Calculated properties

Calculations on the (100) facet of NbSi₂C₃ (Imm2, No. 44) (9.4 Å thick layer) with v2-sregTM yield a work function of 4.2 eV. With DFT (LDA), we obtain for a two-dimensional (2D) nanosheet of tungsten diselenide a computed widest gap near the Fermi level of 1.675 eV and a computed gap between filled and empty levels of 1.675 eV. With BEEF-vdW, we obtain for Hf₆C₃N₂O (P1̄, No. 2) a density of states within about 0.4 eV of the Fermi level of 0.231 states/eV per atom. With DFT-HSE06, we obtain for the (010) facet of Mg₂Nb₂O₇ (C2/m, No. 12) (4.4 Å thick layer) a surface energy of 0.8 J/m2. With TM, we obtain for the (101̄0) facet of Pd₂AuZn₆ (P6̄2m, No. 189) (19.1 Å thick layer) a work function of 4.6 eV. Calculations on In₂Al₅GaTe₂Se₂S₄ (Cm, No. 8) with B3LYP yield a computed band gap of 1.5 eV. With MACE-MPA-0+D3(BJ) (machine-learned potential), we obtain for a neutral vacant Cu site (Va_Cu) in SrCuInSe₃ (P2₁/m, No. 11) (24-atom supercell, elemental reference states) a formation energy of 0.3 eV. Calculations on In₂Al₃GaTe₅Se (Cm, No. 8) with DFT (LDA) (remark: doubtful: it includes the strain energy of another functional's geometry) yield a formation energy of -0.4 eV/atom. Calculations on Se on the N site (Se_N) in SiN₂ (Pa3̄, No. 205) (1 in every 16 substituted) with RS-DDH yield a computed widest gap near the Fermi level of 2.794 eV, a computed gap between filled and empty levels of 1.730 eV, a net spin moment of the cell of 1 μB and a largest spin moment on one atom of 0.308 μB. With EV93, we obtain for the (101) surface of Co2Ni (I41/amd) (10.3 Å film) a magnetic moment of 1.4 μB/atom. Calculations on the (110) facet of Y₅NiSe₄ (I4/m, No. 87) (12.6 Å thick layer) with r2SCAN+rVV10 yield a surface energy of 0.9 J/m2. With DFT (LDA), we obtain for Ca on the Y site (Ca_Y) (15-fold site) in Mn5Si3-type Y₅Si₃ (5% Ca doping) a density of states within about 0.4 eV of the Fermi level of 0.674 states/eV per atom. With MACE-MPA-0 (machine-learned potential), we obtain for a neutral Co vacancy (next to 4 Ge) in Ca2Co4Ge3P (P4mm) (40-atom cell, from the pure elements) a formation energy of 0.8 eV. Calculations on Zr on the Nb site (Zr_Nb) in Nb₂Zn₃Ga (R3̄m, No. 166) (1 in every 8 substituted) with DFT-HSE06 yield a density of states within about 0.4 eV of the Fermi level of 0.354 states/eV per atom. Calculations on the (100) surface of Ca2Pd2Au3 (C2/m) (13.4 Å film) with DFT (LDA) yield a work function of 3.4 eV. With r2SCAN+rVV10, we obtain for a neutral vacant Fe site (Va_Fe) (14-fold site) in Fe₆Al₂B (P6̄2m, No. 189) (27-atom supercell, elemental reference states) (remark: doubtful: it includes the strain energy of another functional's geometry) a formation energy of 2.1 eV. With DFT-r2SCAN, we obtain for Bi4S3O3 (Cc) an electron effective mass of 1.08 m_e. Calculations on a neutral vacant Te site (Va_Te) in CsBiSTe (R3m, No. 160) (28-site supercell) with r2SCAN+D3(BJ) yield a computed widest gap near the Fermi level of 1.468 eV and a computed gap between filled and empty levels of 1.468 eV. Calculations on BaPbCl₄ (P4/mmm, No. 123) with DFT-PBEsol yield an elastic Debye temperature of 177.9 K. Calculations on Cu substituting for Zn in YIrZn (P31m) (1 in 9) with DFT-r2SCAN yield a density of states within about 0.4 eV of the Fermi level of 0.415 states/eV per atom. Calculations on a neutral In vacancy in Sc2InN3 (P4/mmm) (48-atom cell) with EV93 (remark: doubtful) yield a net spin moment of the cell of 0.110 μB and a largest spin moment on one atom of 0.024 μB. With optB88-vdW, we obtain for Hf₂RhAu₃ (P4mm, No. 99) a density of states within about 0.4 eV of the Fermi level of 0.448 states/eV per atom. Calculations on the neutral Zn self-interstitial (Znᵢ) in Zn₃STe₂ (C222, No. 21) (24-atom supercell, elemental reference states) with DFT-r2SCAN yield a formation energy of 1.9 eV. With DFT-PBEsol, we obtain for Sc4Zr (I4/m) (remark: without LO-TO splitting) a highest zone-center phonon of 215 cm-1. With DFT-HSE06, we obtain for the (110) facet of AcBr₂I (Cmcm, No. 63) (8.9 Å thick layer) a computed smallest direct gap of 3.947 eV. With DFT-PBEsol, we obtain for the (110) facet of Fe₂PtPdNi₂ (P4/mmm, No. 123) (5.6 Å thick layer) a work function of 5.0 eV. With DFT-PBEsol, we obtain for Fe₅Ag₂Pt₂Ni (Pmm2, No. 25) a formation energy of 0.1 eV/atom. Calculations on the (100) facet of SrMgIn₃ (I4̄m2, No. 119) (9.3 Å thick layer) with SCAN+rVV10 yield a computed band gap of 0.0 eV. Calculations on a neutral vacant Os site (Va_Os) (site 2 of 2) in MgZn2-type GdOs₂ (36-site supercell) with DFT-PBEsol yield a density of states within about 0.4 eV of the Fermi level of 0.939 states/eV per atom, a spin polarisation near the Fermi level of 0.26 %, a net spin moment of the cell of 82.34 μB and a largest spin moment on one atom of 7.013 μB. With DFT-r2SCAN, we obtain for Mn₂FeSn (Cmcm, No. 63) a density of states within about 0.4 eV of the Fermi level of 0.775 states/eV per atom, a spin polarisation near the Fermi level of -16.70 % and a largest spin moment on one atom of 2.937 μB. Calculations on As on the Ge site (As_Ge) in GeSi₅ (Pm, No. 6) (1 in every 8 substituted) with PET-OMat-S (machine-learned potential) yield a substitution energy of 0.2 eV. With DFT-r2SCAN, we obtain for platinum (P6₃/mmc, No. 194) a volume of 15 Å³/atom. When Pt (Fm-3m) is measured, the volume is 15.09 Å³/atom (diffraction).